{"formula": "Ta2Ni2Au", "sg": "P4/mbm, tetragonal", "xc": "EAM (force field)", "V/N [Å3/atom]": 15}
{"formula": "ordered Cs0.75Rb0.25SnBi", "sg": "Cm, monoclinic", "case": "-1.5% uniaxial deformation along [001]", "xc": "PET-OMat-S (machine-learned potential)", "V/N [Å3/atom]": 45}
{"formula": "FePt4Zn", "sg": "P4/mmm, tetragonal", "xc": "SCAN+rVV10", "V/N [Å3/atom]": 14}
{"formula": "ordered GaTe0.5Se0.5", "sg": "Ima2, orthorhombic", "xc": "DFT-PBEsol", "V/N [Å3/atom]": 24}
{"formula": "CuNCO", "sg": "Cmcm, orthorhombic", "case": "at 8 GPa", "xc": "r²SCAN+D3(BJ)", "V/N [Å3/atom]": 10}
{"formula": "Pd2CuSn4", "sg": "C2/m, monoclinic", "xc": "optPBE-vdW", "V/N [Å3/atom]": 22}
{"formula": "C6H6N4O2", "sg": "P-1", "case": "at 6 GPa", "experiment": "C6H6N4O2 (P-1) at ambient pressure: volume = 9.31 Å³/atom (153 K, diffraction)", "xc": "r²SCAN+D3(BJ)", "remark": "doubtful: the cell isn't fully relaxed", "V/N [Å3/atom]": 8}
{"formula": "ZrCo2Si2", "sg": "I4/mmm, tetragonal", "xc": "PET-OMat-S (machine-learned potential)", "V/N [Å3/atom]": 14}
{"formula": "GdCuAl4Ge2", "sg": "R-3m, rhombohedral", "xc": "DFT (r2SCAN)", "V/N [Å3/atom]": 19}
{"formula": "ordered FeCo2Si1.5Ge0.5", "sg": "Pmm2, orthorhombic", "case": "+2% uniaxial deformation along [001]", "xc": "DFT-PBEsol", "V/N [Å3/atom]": 12}
{"formula": "BaOsFeO6", "sg": "P312, trigonal", "xc": "DFT (r2SCAN)", "V/N [Å3/atom]": 14}
{"formula": "HfTa2W8", "sg": "C2/m, monoclinic", "xc": "DFT (r2SCAN)", "V/N [Å3/atom]": 17}
{"formula": "CeNiAlSn3", "sg": "Cmcm", "xc": "DFT (r2SCAN)", "V/N [Å3/atom]": 22}
{"formula": "O", "sg": "I4/mmm, tetragonal", "xc": "r²SCAN+D3(BJ)", "V/N [Å3/atom]": 10}
{"formula": "Ba2BiVN4", "sg": "P4mm, tetragonal", "case": "at 16 GPa", "xc": "DFT (r2SCAN)", "V/N [Å3/atom]": 16}
{"formula": "ordered SnReS1.5Te2.5", "sg": "P3m1, trigonal", "xc": "r²SCAN+rVV10", "V/N [Å3/atom]": 25}